First-principles data

| compound | symmetry | functional | volume [Å³ per atom] | measured |
|---|---|---|---|---|
| BaV4O9 | Pmmn, No. 59 | DFT-PBEsol | 12 | BaV4O9 (P2/c): volume = 11.67 Å³/atom (150 K, diffraction) |